Crystal; Space group; Case; Theory; Remark; Result; experiment
Mg3BN3; P63/m; -; PBEsol; -; calculated direct band gap 2.495 eV; -
Ti2Ag; I4/mmm; -; LDA; -; "DOS within ~0.2 eV of EF 0.750 states/eV per atom; mean carrier speed at the Fermi energy 3.207 10⁵ m/s"; -
RuB; P-6m2; -; GW (G0W0@PBE); -; "DOS within ~0.2 eV of EF 0.253 states/eV per atom; mean carrier speed at the Fermi energy 7.185 10⁵ m/s"; -
LaW2SiGeC; P4mm; -; PET-OMAD-S (machine-learned potential); -; "maximum zone-centre phonon frequency ω_max of the modelled cell 742.9 cm^-1; formation energy referenced to the P4/mmm phases of LaW2Si2C and LaW2Ge2C -7.283 meV atom⁻¹"; -
CaLaS2F; P4/nmm; -; r2SCAN; -; atomic volume 23 Å^3/atom; -
Sr2NiCuP2; P-6m2; -; HSE06; -; atomic volume 20 Å^3/atom; -
Pb3SnSeTe3; P4/mmm; (001) biaxial strain, ε = +2%; LDA; -; "elastic strain energy 10.87 meV atom⁻¹; average of the two in-plane principal stresses (tension taken as positive) 2.673 GPa"; -
FeGa2S4; P-42m; lattice fixed to that of FeGa2Se4; PBEsol; -; "DOS within ~0.2 eV of EF 0.323 states/eV per atom; near-EF spin polarization -100 %; largest single-site spin moment (m_max) 3.226 Bohr magnetons"; -
LaAuOSe; P4/nmm; -; MS1; -; hole eff. mass (directional harmonic avg.) 0.445 m_e; -
Cd2ICl3; Cm; -; LDA; doubtful: it includes the strain energy of another functional's geometry; ΔHf -1.1 eV/atom; -
AlBAsSb; Pmm2; +1% biaxial strain in (001), no Poisson relaxation; r2SCAN; -; "DOS within ~0.2 eV of EF 0.034 states/eV per atom; elastic strain energy 2.293 meV atom⁻¹; average of the two in-plane principal stresses (tension taken as positive) 1.754 GPa"; -
ordered MgS0.2Se0.2Te0.6; R3m; uniaxial strain ∥ [0001]: +1.6%; GW (G0W0@PBEsol); -; calculated direct band gap 2.709 eV; -
Mg4IrPtSi2; P-6m2; -; PBEsol; without LO-TO splitting; top zone-centre optical mode 359 cm^-1; -
NbNiGe; P-62m; -; optB86b-vdW; -; ΔHf -0.4 eV/atom; -
Mg3CdS4; R-3m; on the lattice of Mg3ZnS4; PBEsol; -; "min. optical phonon freq. at Γ (imag. as negative) 92.72 cm^-1; mean electronic dielectric constant ε∞ 6.271; n∞ (orientational average) 2.504; birefringence n∥ − n⊥ relative to the optic axis -0.005"; -
AlN; R3m; -; PET-MAD-S 1.6 (machine-learned potential); -; atomic volume 10 Å^3/atom; AlN (P63mc): volume = 10.43 Å³/atom (diffraction)